KLiTe (potassium lithium telluride) [P4/nmm, no. 129] by DFT (r2SCAN) => theoretical density 3.19 g cm⁻³, formation energy with respect to competing phases -57 meV atom⁻¹, atomization energy per atom 2.83 eV atom⁻¹
BaAg [Pnma] by DFT (r2SCAN) => formation energy -0.3 eV atom⁻¹
ilmenite CdSnO3 by DD-RSH-CAM with spin-orbit coupling => calculated lowest direct band-to-band transition energy minus band gap in DD-RSH-CAM 0.04 eV
Zr4CN3 [R-3m, no. 166], compare: mixture by PBEsol against the same mixture relaxed again => E(compound) − E(competing-phase mixture) in PBEsol 11 meV atom⁻¹
Sc5MgAu6 [Immm], (123) surface by r2SCAN+rVV10 => specific surface energy 1.4 J/m²
Sr2CaPd3O6 [Fmmm], (010) surface by DFT (r2SCAN) => specific surface energy 1.1 J/m²
Sr2FeSbO6 [C2/m, no. 12] by r2SCAN+rVV10 => minimum energy spacing between the highest and second-highest valence bands near the band edge 0.70 eV, effective hole mass mh* along the direction of smallest mass 0.51 m_0, depth of the highest opposite-spin valence state below the valence band maximum 0.00 eV, vertical energy spacing from the valence band edge to the next band below 0.80 eV
cubic GeTe [Fm-3m] by DFT (r2SCAN) => theoretical density 6.19 g cm⁻³, atomization energy per atom 3.07 eV atom⁻¹ [measured: density = 6.14 g/cm³ (halite); GeTe (R3m): cohesive energy = 589 kJ/mol, or 3.05 eV per atom (heats of formation)]
CeAuZn intermetallic [Pnma, no. 62] by DFT (r2SCAN) => mean atomic volume 22 A^3/atom
Bi2AsSe2 [C2/m, no. 12] by r2SCAN+D4 => elongation of the equilibrium crystal shape 1.02, flatness of the equilibrium crystal habit 1.8, percentage area of the main crystallographic form in the equilibrium habit 41 %, area-weighted mean surface energy from the Wulff construction 0.42 J/m², nanoparticle formation energy (size 5 nm) -0.182 eV atom⁻¹, sphericity of the Wulff shape 0.86
Ni2NbSn [Fm-3m] by DFT (LDA) => mean atomic volume 14 A^3/atom [measured: volume = 14.58 Å³/atom (diffraction)]
orthorhombic perovskite CuSeO3 by DFT (r2SCAN) => magnetic moment per atom 0.2 μB per atom [measured: saturation moment per atom = 0.16 μB (powder, SQUID magnetometry in 1 T)]
LuMoO4 [P2/c], no spin by DFT (r2SCAN) => mean atomic volume 12 A^3/atom
Sc2Co3Be [R-3m] by DFT (r2SCAN) => formation energy -0.3 eV atom⁻¹
Ta5Se2 [I4/mmm] by rev-vdW-DF2 => energy barrier for interlayer sliding 7.70 meV/Å², sliding barrier ΔE_slide (larger value if there are two inequivalent gaps) 7.70 meV/Å²
ZrFeP (zirconium iron phosphide) [Pnma, no. 62] by DFT-PBEsol => theoretical density 7.27 g cm⁻³, formation energy with respect to competing phases -138 meV atom⁻¹, Fermi-level density of states 0.77 per eV per atom
Y2Rh3Al9 [Cmcm] by DFT (r2SCAN) => theoretical density 5.23 g cm⁻³, formation energy with respect to competing phases -101 meV atom⁻¹, atomization energy per atom 4.96 eV atom⁻¹, Fermi-level density of states 0.33 per eV per atom
orthorhombic PdSe2 [Pbca, no. 61] by DFT (r2SCAN) => shear elastic modulus 19 GPa, Young's modulus of elasticity 49 GPa
Hf5Ga2C3 (hafnium gallium carbide) [R-3m, no. 166], (10-11)-oriented surface by DFT (r2SCAN) => specific surface energy 2.3 J/m²
Co4RuAl intermetallic [C2/m, no. 12] by DFT (r2SCAN) => magnetic moment per atom 0.6 μB per atom
Zn16Ti7GeO32 [C2, no. 5] by r2SCANh => formation energy -2.3 eV atom⁻¹
ThPtGa [P-62m] by DFT (r2SCAN) => theoretical density 12.94 g cm⁻³, formation energy with respect to competing phases -42 meV atom⁻¹, atomization energy per atom 5.96 eV atom⁻¹, Fermi-level density of states 0.35 per eV per atom
SrNiIr [Imma] by r2SCAN+rVV10 => magnetic moment per atom 0.1 μB per atom
Hf2TiSi2 (hafnium titanium silicide) [P4/mbm, no. 127], (3 1 0)-oriented surface by DFT-PBEsol => WF 4.1 eV